Simulation summary

When BaPbPI (space group Pmm2) (on the lattice of BaPbAsI) is calculated with revTPSS (remark: doubtful: the gap is so narrow that the bands may be crossed or inverted), the computed E_gap is 0.10 eV.

We ran r2SCAN on tetragonal Co4Al3Fe (space group P4/mmm) (+3% biaxial strain in the (100) plane) and found that its computed E_gap is 0.00 eV.

When a 2D sheet of Sn3SSe5 (+2% biaxial strain in its plane) is calculated with revPBE, the computed E_gap is 1.05 eV.

When zinc-blende indium(III) phosphide (space group F-43m) is calculated with RPBE, the computed E_gap is 0.41 eV. In experiments on it, the band gap is 1.42 eV.

When trigonal ordered Cd0.5Zn0.5Se (space group P3m1) (+1% biaxial strain in the (0001) plane, other dimensions held) is calculated with B3PW91, the computed E_gap is 1.88 eV. Measurements on unstrained Cd0.5Zn0.5Se (alloy, F-43m) find a band gap of 2.1 eV (experimental value quoted from Adachi's 2009 compilation).

When trigonal In2Al4PAs5 (space group P3m1) (+5.4% shear strain between [1-100] and [11-20]) is calculated with WC, the computed E_gap is 0.00 eV.

We ran HSE06@PBE on tetragonal CsPbI2Br (space group P4/mmm) (at 4 GPa) and found that its computed E_gap is 0.84 eV.

We ran HSE06 on tetragonal ordered PbZr0.5Ti0.5O3 (space group P4mm) and found that its computed E_gap is 3.74 eV.

We ran HSEsol on a sheet of PbBi2Te4 and found that its computed E_gap is 1.35 eV.

When tetragonal Ba2ZrSnO6 (space group P4/mmm) is calculated with PBEsol, the computed E_gap is 2.35 eV. Experimentally, BaZr0.5Sn0.5O3 (alloy, Pm-3m) has a band gap of 4.2 eV (UV-vis diffuse reflectance at room temperature).

When monoclinic InGa2Al3N6 (space group Cm) (+2.4% biaxial strain in the (010) plane, other dimensions held) is calculated with PBE, the computed E_gap is 1.57 eV.

We ran HSE06 on BaSrOSe (space group P4/mmm) and found that its computed E_gap is 2.90 eV.

When ScTaPd2Ge2 (space group R3m) is calculated with GW (G0W0 from PBEsol), the computed E_gap is 0.79 eV.

When antifluorite lithium telluride (+0.75% uniaxial strain along [001]) is calculated with PBE0@PBE, the computed E_gap is 3.81 eV.

We ran LAK on KBiSn2O6 (space group Fm-3m) and found that its computed E_gap is 1.76 eV.

When AlPS4 (space group I222) is calculated with HSE06@PBE, the computed E_gap is 3.40 eV.